Simulation summary

SnIrNb6 (space group Pm-3, #200)
functional: hybrid DFT (HSE06)
atomic volume: 17.6 Å3/atom

gurimite (barium orthovanadate), -0.5% biaxial strain in the (0001) plane
functional: TM
total energy per atom referenced to zero strain: 0.343 meV atom⁻¹
half-trace of the in-plane stress tensor (compression negative): -0.570 GPa

Na2K2OSe (space group P4mm, #99), +1.6% biaxial strain in the (100) plane
functional: DFT (PBEsol)
lowest optical phonon frequency at Γ (imaginary shown as negative): -54.99 cm⁻¹
⟨ε∞⟩: 3.833
directionally averaged long-wavelength refractive index: 1.958

CsCl-type RuTi, -3% uniaxial strain along [111]
functional: DFT (LDA)
lowest optical phonon frequency at Γ (imaginary shown as negative): 230.8 cm⁻¹

NiSc2Mg2 (space group I4/mmm, #139), -1% biaxial strain in the (001) plane
functional: DFT (r2SCAN)
N(E) within ~0.2 eV of EF: 0.521 states/eV per atom
total energy per atom referenced to zero strain: 0.791 meV atom⁻¹
half-trace of the in-plane stress tensor (compression negative): -0.477 GPa

SnScAgO4 (space group I-4, #82)
functional: SevenNet-0 (machine-learned potential)
enthalpy of formation: -1.79 eV atom⁻¹

VSc2PO8 (space group I-4m2, #119)
functional: DFT (LDA)
atomic volume: 10.8 Å3/atom

NiLaO3 (space group Imma, #74), +1.5% shear strain between [010] and [001]
functional: HSE12s
theoretical VBM–CBM gap: 0.00 eV
measured: unstrained NiLaO3 (R-3c): band gap 0 eV (a metal, no gap)

molybdenum trioxide (space group Pnna, #52)
functional: HSEsol
theoretical VBM–CBM gap: 2.99 eV
measured: MoO3 (Pnma): band gap 2.9 eV

BaSeI (space group Immm, #71)
functional: DFT (PBEsol)
remark: without LO-TO splitting
highest Γ-point phonon frequency: 280 cm⁻¹

Sr2AsI (space group R-3m, #166)
functional: HSEsol
theoretical lowest direct band-gap energy E_dir: 2.279 eV

Ag2CdVTe4 (space group I-42m)
functional: hybrid DFT (HSE06)
magnetic moment per atom: 0.13 μB per atom

GaGe5 (space group P-6m2, #187)
functional: hybrid DFT (HSE06)
N(E) within ~0.2 eV of EF: 0.434 states/eV per atom

barium pernitride (space group I4/mmm, #139)
functional: HSE12
theoretical VBM–CBM gap: 0.00 eV

MoAl2Sr2BaO9 (space group P-3m1, #164)
functional: DFT (r2SCAN)
⟨ε∞⟩: 4.644
directionally averaged long-wavelength refractive index: 2.155

VMo3N4 (space group P-6m2), +1.2% shear strain between [0001] and [1-100]
functional: HISS
theoretical VBM–CBM gap: 0.00 eV

Cu2PtNiSr4P4 (space group Imm2, #44)
functional: WC
remark: doubtful
N(E) within ~0.4 eV of EF: 0.341 states/eV per atom

Ba5Sb2OTe (space group P4/mmm, #123)
functional: DFT (r2SCAN)
cell length a: 5.222 Å
cell length c: 12.80 Å
mass per unit volume: 5.107 g/cc
mean NN distance: 3.148 Å

PdZnSc2 (space group Fm-3m, #225)
functional: DFT (r2SCAN)
mass per unit volume: 5.975 g/cc
mean NN distance: 2.869 Å
cell length a: 6.626 Å
average Zn-site bond length (8 nearest neighbors): 2.869 Å

CuCo2Nb3 (space group P-3m1, #164), +2% uniaxial strain along [11-20]
functional: r2SCAN+rVV10
atomic volume: 14.2 Å3/atom

BiCoS4 (space group C2/m, #12)
functional: r2SCAN+rVV10
atomic volume: 20.0 Å3/atom

Y2Mg3O6 (space group R3m, #160)
functional: DFT (PBEsol)
VRH shear modulus G: 49.20 GPa
Young's modulus E in the Hill approximation: 129.3 GPa
elastic stiffness c11: 198.6 GPa
elastic stiffness c12: 109.7 GPa
elastic stiffness c13: 71.79 GPa

Cu5AgPt4 (space group Pmmm, #47)
functional: BLYP
remark: doubtful: it includes the strain energy of another functional's geometry
enthalpy of formation: -0.04 eV atom⁻¹

magnesium sulfide (space group P42/mnm, #136), -1% biaxial strain in the (110) plane
functional: DFT (PBEsol)
remark: without LO-TO splitting
highest Γ-point phonon frequency: 373 cm⁻¹
measured: unstrained MgS (Fm-3m): highest zone-centre phonon 240 cm⁻¹ (infrared spectroscopy)